Simulation summary

At the r2SCAN level, LaCrOSe2 in C2/m shows an average volume per atom of 19.2 Å³/atom. According to r2SCAN+rVV10, PH3S in P-1 has an average volume per atom of 14.5 Å³/atom. At the r2SCAN level, MgPtH6 in Fm-3m shows an average volume per atom of 10.9 Å³/atom. According to r2SCAN, Zr2Co2In in P4/mbm has an average volume per atom of 17.4 Å³/atom. At the r2SCAN level, LiSr2Ir3 in R-3m (treated as non-magnetic) shows an average volume per atom of 19.3 Å³/atom. According to r2SCAN+rVV10, SeS2 in C2 has an average volume per atom of 25.4 Å³/atom. At the r2SCAN+U+rVV10 level, ScTi8Cl18 in P1 shows an average volume per atom of 22.8 Å³/atom. According to r2SCAN, HfVSi in I4/mmm has an average volume per atom of 15.9 Å³/atom. At the r2SCAN+rVV10 level, SrGa2Se4 in Cccm shows an average volume per atom of 26.6 Å³/atom. According to HSE06, rock-salt EuSe in Fm-3m has an average volume per atom of 30.0 Å³/atom. In the lab, it shows a volume of 29.66 Å³/atom (diffraction). At the PBE level, BaCu2TiS4 in Ama2 shows an average volume per atom of 22.5 Å³/atom. According to r2SCAN+rVV10, La3BiSe3 in P4/nmm has an average volume per atom of 28.9 Å³/atom. At the r2SCAN level, Rb2NaVO4 in Cmc21 shows an average volume per atom of 18.9 Å³/atom. According to r2SCAN, SrBi2 in Cmcm has an average volume per atom of 34.1 Å³/atom. At the r2SCAN level, Li3Ta3Pd2Pt4 in Cm shows an average volume per atom of 15.2 Å³/atom. At the r2SCAN+U level, CsK2CrO4 in I-42m shows an average volume per atom of 19.7 Å³/atom. At the r2SCAN+rVV10 level, Th3U2Sb4 in P63/mcm shows an average volume per atom of 28.2 Å³/atom. At the r2SCAN+U+rVV10 level, CsNiCl3 in P63/mmc shows an average volume per atom of 25.9 Å³/atom. Measurements on it find a volume of 25.93 Å³/atom (100 K, diffraction). According to PBE, Ca2Ni in R-3m has an average volume per atom of 29.9 Å³/atom. According to r2SCAN, rock-salt CoO in Fm-3m has an average volume per atom of 9.5 Å³/atom. In the lab, it shows a volume of 9.71 Å³/atom (diffraction). According to r2SCAN, Pd4CuZn3 in P4/mmm (no spin) has an average volume per atom of 13.7 Å³/atom. At the r2SCAN+rVV10 level, Ag2Mg3C9Cl8 in P-3m1 shows an average volume per atom of 17.0 Å³/atom. At the r2SCAN level, LiRh6B in R-3 shows an average volume per atom of 12.9 Å³/atom. At the PBEsol level, BaSmIr in Pbcm shows an average volume per atom of 29.6 Å³/atom. At the r2SCAN level, MgMnNi2 in Fm-3m shows an average volume per atom of 12.8 Å³/atom. At the r2SCAN level, KNaSO4 in P-3m1 shows an average volume per atom of 13.8 Å³/atom. Experiment gives KNaSO4 (P3m1) a volume of 13.96 Å³/atom (diffraction). At the r2SCAN level, trigonal NaLiSO4 shows an average volume per atom of 11.7 Å³/atom. Experimentally, it has a volume of 11.83 Å³/atom (296 K, diffraction). At the r2SCAN+rVV10 level, spinel CdFe2O4 shows an average volume per atom of 11.7 Å³/atom. At the r2SCAN level, Zr5MnPb3 in P63/mcm shows an average volume per atom of 22.0 Å³/atom. At the r2SCAN+U level, Mn2CrCl6 in Pnnm shows an average volume per atom of 22.9 Å³/atom. At the r2SCAN level, BaGa2Sb2O7 in R32 shows an average volume per atom of 18.1 Å³/atom. According to r2SCAN, ScNi4Be in Cmmm has an average volume per atom of 11.9 Å³/atom.